Computed values

Within PBE, B2 CoSi (remark: doubtful: the cell is unstable against strain in DFT) is found to have a shear modulus (VRH average) of 31.04 GPa, an E_Hill of 88.63 GPa, a single-crystal elastic constant C11 of 215.9 GPa, a single-crystal elastic constant C12 of 198.9 GPa, a single-crystal elastic constant C44 of 68.05 GPa and a Hill-averaged Poisson ratio of 0.428. Within PET-MAD-S 1.6 (machine-learned potential), PdZnP4 [Pc] is found to have a shear modulus (VRH average) of 52.54 GPa, an E_Hill of 133.4 GPa, a Hill-averaged Poisson ratio of 0.270, a longitudinal sound speed in the polycrystalline material of 5.887 km/s, a transverse wave speed c_T in a polycrystalline solid of 3.306 km/s and a Debye characteristic temperature from elastic data of 425.8 K. SrTaNO2 [Pmc21] was studied in PET-MAD-S 1.6 (machine-learned potential), where its shear modulus (VRH average) equals 85.67 GPa, its E_Hill equals 215.5 GPa, its relative total energy (C2/m phase taken as zero) equals -16.43 meV per atom, its Hill-averaged Poisson ratio equals 0.258, its longitudinal sound speed in the polycrystalline material equals 5.775 km/s and its transverse wave speed c_T in a polycrystalline solid equals 3.299 km/s. Within PET-MAD-S 1.6 (machine-learned potential), Pd4Al3Pb [R3] is found to have a shear modulus (VRH average) of 46.51 GPa, an E_Hill of 124.3 GPa, a single-crystal elastic constant C11 of 195.0 GPa, a single-crystal elastic constant C12 of 91.74 GPa, a single-crystal elastic constant C13 of 94.43 GPa and a single-crystal elastic constant C33 of 192.0 GPa. Within SevenNet-l3i5 (machine-learned potential), MgCu2-type LuAl2 is found to have a shear modulus (VRH average) of 37.26 GPa, an E_Hill of 97.31 GPa, a single-crystal elastic constant C11 of 128.1 GPa, a single-crystal elastic constant C12 of 61.33 GPa, a single-crystal elastic constant C44 of 40.11 GPa and a Hill-averaged Poisson ratio of 0.306. Within PBE, LiScCoH5 [P4/nmm] is found to have a shear modulus (VRH average) of 37.21 GPa, an E_Hill of 89.30 GPa, a single-crystal elastic constant C11 of 109.1 GPa, a single-crystal elastic constant C12 of 40.66 GPa and a single-crystal elastic constant C13 of 17.98 GPa. BSb [F-43m] was studied in PBE, where its shear modulus (VRH average) equals 84.66 GPa, its E_Hill equals 197.1 GPa, its single-crystal elastic constant C11 equals 184.2 GPa, its single-crystal elastic constant C12 equals 54.43 GPa and its single-crystal elastic constant C44 equals 101.1 GPa. CaGa2Se4 [I-4] was studied in LDA, where its shear modulus (VRH average) equals 17.12 GPa, its E_Hill equals 43.78 GPa, its single-crystal elastic constant C11 equals 77.89 GPa, its single-crystal elastic constant C12 equals 21.88 GPa and its single-crystal elastic constant C13 equals 24.90 GPa. Within MACE-MPA-0 (machine-learned potential), ordered Ca0.5Sr0.5RuO3 [Fm-3m] is found to have a shear modulus (VRH average) of 51.89 GPa, an E_Hill of 141.5 GPa, a single-crystal elastic constant C11 of 237.5 GPa, a single-crystal elastic constant C12 of 140.5 GPa, a single-crystal elastic constant C44 of 54.25 GPa and a Hill-averaged Poisson ratio of 0.364. TiCo [Pm-3m] was studied in EAM (force field) (remark: not the ground state), where its shear modulus (VRH average) equals 29.99 GPa, its E_Hill equals 83.49 GPa, its single-crystal elastic constant C11 equals 132.6 GPa, its single-crystal elastic constant C12 equals 127.3 GPa, its single-crystal elastic constant C44 equals 87.65 GPa and its Hill-averaged Poisson ratio equals 0.392. In experiments on TiCo (Pm-3m), the shear modulus is 54 GPa, the Young's modulus is 143 GPa, the C11 is 203 GPa (rectangular parallelepiped resonance), the C12 is 129 GPa (rectangular parallelepiped resonance) and the C44 is 68 GPa (rectangular parallelepiped resonance). Within PET-OMat-S (machine-learned potential), CaNi2 [Fd-3m] (keeping the CaPd2 lattice) is found to have a shear modulus (VRH average) of 21.06 GPa, an E_Hill of 44.20 GPa, a single-crystal elastic constant C11 of 41.33 GPa, a single-crystal elastic constant C12 of 3.86 GPa, a single-crystal elastic constant C44 of 22.77 GPa and a Hill-averaged Poisson ratio of 0.049. ordered Hg0.25Zn0.75S [P3m1] was studied in PBE, where its shear modulus (VRH average) equals 26.31 GPa, its E_Hill equals 69.26 GPa, its single-crystal elastic constant C11 equals 95.53 GPa, its single-crystal elastic constant C12 equals 46.16 GPa and its single-crystal elastic constant C13 equals 39.47 GPa.